DFT results

When cubic MnPd₂Sb [Fm3̄m, cubic] (on the lattice of MnNi2Sb) is calculated with DFT-PBEsol, the mean nearest-neighbour distance is 2.585 Å and the mean bond length between the Pd site and its 8 nearest neighbours is 2.585 Å.
When beta-Sn [I41/amd] is calculated with PET-OMAD-S (machine-learned potential) (remark: without LO-TO splitting), the ω_max(Γ) is 130 cm-1. When Sn (I41/amd) is measured, the highest zone-centre phonon is 125.1 cm⁻¹ (beta-Sn, body-centred tetragonal, 300 K, Raman scattering).
We ran Stillinger-Weber (force field) on tetragonal ordered ZnSe₀.₈Te₀.₂ [I4̄m2, tetragonal] and found that its mean atomic volume is 24.0 Å³/atom.
We ran MACE-MPA-0 (machine-learned potential) on Ti3VAl2C2 [P3m1] (+1% biaxial strain in the (0001) plane) and found that its mean atomic volume is 13.5 Å³/atom.
When trigonal GePb₂S₃ [P3̄m1, trigonal] (+2.4% biaxial strain in the (0001) plane, other dimensions held) is calculated with DFT-PBE, the energy relative to the unstrained structure is 10.61 meV per atom and the mean in-plane stress (negative in compression) is 2.767 GPa.
When β-BFe [Pnma, orthorhombic] is calculated with BLYP, the net spin moment is 0.56 μB per atom. When it is measured, the saturation moment per atom is 0.56 μB (extrapolated to 0 K).
When 1T-Li₂MnO₂ (+1.5% uniaxial strain along [0001]) is calculated with HSE03, the calculated energy gap is 3.60 eV.
We ran PBE+D3 on trigonal Cd₅HgS₂Se₄ [P3m1, trigonal] and found that its harmonic mean of the directional hole effective masses is 0.191 m_0.
When tetragonal Ba₃O₉Sn₂Zr [P4/mmm, tetragonal] (-1.2% biaxial strain in the (001) plane) is calculated with SevenNet-0 (machine-learned potential), the energy relative to the unstrained structure is 3.929 meV per atom and the mean in-plane stress (negative in compression) is -3.586 GPa.
We ran DFT-PBEsol on tetragonal Ag₂GePbS₄ [I4̄, tetragonal] and found that its lattice parameter a is 5.704 Å, its lattice constant c is 11.96 Å, its density is 5.323 g/cc and its mean nearest-neighbour distance is 2.387 Å.
When GeSi7 [P-43m] (-2.25% biaxial strain in the (001) plane, other dimensions held) is calculated with DFT-PBEsol, the energy relative to the unstrained structure is 14.26 meV per atom and the mean in-plane stress (negative in compression) is -5.255 GPa.
When bcc Pt is calculated with EAM (force field), the energy relative to the face-centred cubic (fcc) structure is 19.58 meV per atom.